Crystal & Space group & Case & lab value & Functional & Remark & Result \\
\hline
Al2NP & R3m & +1.5% biaxial strain in the (0001) plane & - & PBE+D3(BJ) & - & E(ε) − E(0) 4.679 meV atom⁻¹; avg. in-plane stress (+ = tension) 3.363 GPa \\
NaBaSnBiO$_{6}$ & F$\bar{4}$3m & - & - & SevenNet-0 (machine-learned potential) & - & formation energy -1.64 eV/atom \\
rhombohedral LaFeO3 & R-3c & spins alternating (0001) planes & - & WC & - & calculated band gap E$_{g}$ 0.77 eV \\
Fe$_{2}$GaSb & P2$_{1}$ & - & - & SevenNet-0 (machine-learned potential) & - & formation energy -0.01 eV/atom \\
YScN2 & P4/mmm & - & - & PET-MAD-S 1.6 (machine-learned potential) & without LO-TO splitting & highest-frequency Γ mode without LO–TO splitting 514 1/cm \\
K$_{2}$SbNbO$_{6}$ & Pm & - & - & r²SCAN & - & volume per atom 12.7 Å3/atom \\
GdCuAl3 & I4mm & - & a = 4.141, c = 10.623 Å (single crystal, single-crystal X-ray diffraction) & PBEsol & - & a-axis lattice constant 4.131 angstrom; lattice parameter c 10.56 angstrom; density ρ 5.561 g/cm³; avg. NN distance r$_{NN}$ 2.514 angstrom \\
VSSe & P3m1 & - & - & r²SCAN & - & average v$_{F}$ 3.357 10⁵ m/s; degree of spin polarisation around E$_{F}$ -0.08 % \\
PbCdGeS$_{4}$ & I$\bar{4}$ & biaxial ε$_{∥}$ = +1.2%, (001) plane & - & PET-OMat-S (machine-learned potential) & - & E(ε) − E(0) 0.564 meV atom⁻¹; avg. in-plane stress (+ = tension) 0.277 GPa \\
Pd3Cu & Cmmm & +1.6% biaxial strain in the (001) plane & - & MEAM (force field) & - & volume per atom 14.0 Å3/atom \\
6H-zinc monosulfide & - & input structure: variant 2 in space group P63mc & - & PBE & - & elastic constant C$_{33}$ 133.8 GPa; elastic constant C$_{44}$ 28.53 GPa; energy difference ΔE with respect to the wurtzite phase -1.89 meV atom⁻¹ \\
MoVS$_{4}$ & P$\bar{3}$m1 & - & - & r²SCAN+rVV10 & - & electronic DOS in a window of about ±0.4 eV centered on the Fermi energy 0.146 states/eV per atom; degree of spin polarisation around E$_{F}$ -34.47 %; maximum site-projected spin moment 0.966 μB \\